In the lab, bulk TeO2 (alpha-TeO2 (paratellurite), P41212) shows a smallest direct gap of 3.79 eV (powder, diffuse reflectance spectroscopy). With HSE06@PBE, we obtain for a (010)-oriented tellurium(IV) oxide surface in P2_12_12_1, orthorhombic (9.9 Å slab) a computed minimum vertical band gap of 4.141 eV.
Calculations on a (100)-oriented laurionite-type HPbOBr surface (3.6 Å slab) with r²SCAN yield an E_vac − E_CBM of 3.11 eV.
Calculations on the (100) surface of PdSe2 in Pa-3 (6.2 Å film) with PBE yield a γ_surf of 0.18 J/m^2.
With PBE+D3(BJ), we obtain for a 2D form of H2CdO2 in P-3m1, trigonal (2 monolayers) a cleavage energy E_cl of 0.54 J/m^2.
Experiment gives bulk PdSeS (PdS2 type) a band gap of 0.65 eV. Calculations on a (010)-oriented PdSeS surface in P2_1/c, monoclinic (11.5 Å slab) with HSE06 yield a computed band gap of 0.35 eV.
With PET-OMat-S (machine-learned potential), we obtain for Ga3Al2BAsSb5 in Cm, monoclinic a bulk modulus of 52 GPa.
Calculations on ordered In0.5Al0.5As0.125P0.375Sb0.5 in R3m, rhombohedral with PBE yield a calculated density of 4.431 g/cc, a nearest-neighbor distance averaged over all atoms of 2.523 Å, a lattice constant a of 8.670 Å, a unit cell dimension c of 21.11 Å, a mean separation ⟨d⟩ between arsenic and its 4 closest neighbors of 2.625 Å and a mean separation ⟨d⟩ between phosphorus and its 4 closest neighbors of 2.566 Å.
With PET-OMat-S (machine-learned potential), we obtain for Li4C2P3N in Amm2, orthorhombic a bulk modulus of 23 GPa.
With PBE, we obtain for Si(Ga) (site 2 of 5) in Ga5AlN6 in Cm, monoclinic (1 out of 20) a substitution energy E_sub of 0.04 eV.
With PBEsol, we obtain for Sn(Ga) (site 2 of 3) in ordered In0.5Ga0.5N in Cm, monoclinic (1 out of 9) a substitution energy E_sub of 1.55 eV.
With LDA, we obtain for Co4HfZrGe4 in Cmmm a ΔE_f of -0.56 eV atom⁻¹.
With MACE-MPA-0 (machine-learned potential), we obtain for CoAg in R-3m, rhombohedral a ΔE_f of 0.44 eV atom⁻¹.
With r²SCAN, we obtain for HfTa2C3 in C2/m, monoclinic a lattice constant a of 5.529 Å, a b of 9.574 Å and a unit cell dimension c of 3.191 Å.
Calculations on a (110)-oriented B2 CoFe surface (6.0 Å slab) with PBEsol yield a density of states within about 0.2 eV of the Fermi energy of 0.790 states/eV per atom, a near-E_F spin polarization of -49.05 % and a maximum site-projected spin moment of 2.835 μB.
Calculations on ordered AlAs0.75P0.25 in P-43m, cubic with MACE-MPA-0 (machine-learned potential) yield a ΔE_f of -0.52 eV atom⁻¹.
Calculations on neutral Va(Se) (site 3 of 3) in ordered WS0.5Se1.5 in Pmn2_1, orthorhombic (vs. pure elements, 24 atoms/cell) with SevenNet-l3i5+D3(BJ) (machine-learned potential) yield an E_form of 2.61 eV.
Calculations on InGaTe5 in I-4, tetragonal with PBEsol yield a longitudinal sound speed in the polycrystalline material of 2.665 km s⁻¹, a transverse elastic wave velocity in the polycrystal of 1.664 km s⁻¹ and a Debye temperature from elastic constants of 172.5 K.
Calculations on ordered GeS0.25Se0.25Te0.5 in Pm, monoclinic with LDA yield a computed minimum vertical band gap of 0.372 eV.
With revTPSS, we obtain for CrMoO6 in Pmc2_1, orthorhombic (remark: doubtful: it includes the strain energy of another functional's geometry) a ΔE_f of -1.55 eV atom⁻¹.
Calculations on zirconium orthogermanate in Cmmm, orthorhombic with PBEsol yield a lattice constant a of 6.538 Å, a b of 6.677 Å, a unit cell dimension c of 3.057 Å, a calculated density of 5.670 g/cc, a nearest-neighbor distance averaged over all atoms of 1.942 Å and a minimum distance between any two atoms of 1.892 Å.
Calculations on ordered GeS1.75Se0.25 in P3m1, trigonal with PET-OMAD-S+D3(BJ) (machine-learned potential) yield an isotropic shear modulus μ (Hill approximation) of 27.48 GPa, an E_VRH of 69.35 GPa, an elastic modulus C11 of 155.4 GPa, an elastic modulus C12 of 50.49 GPa, an elastic modulus C13 of 19.47 GPa and an elastic modulus C33 of 43.21 GPa.
With HSE06, we obtain for the (001) surface of GeSiN2O in P21 (19.2 Å film) a computed minimum vertical band gap of 4.527 eV.
Measurements on LiBiO3 (Pccn) find an optical gap of 1.8 eV (diffuse reflectance). Calculations on lithium bismuthate in R-3c, rhombohedral with PBEsol yield a computed band gap of 0.63 eV.
Calculations on a (11-20)-oriented bismuth antimonide surface in R3m, rhombohedral (4.4 Å slab) with WC (remark: doubtful: it includes the strain energy of another functional's geometry) yield a γ_surf of 0.32 J/m^2.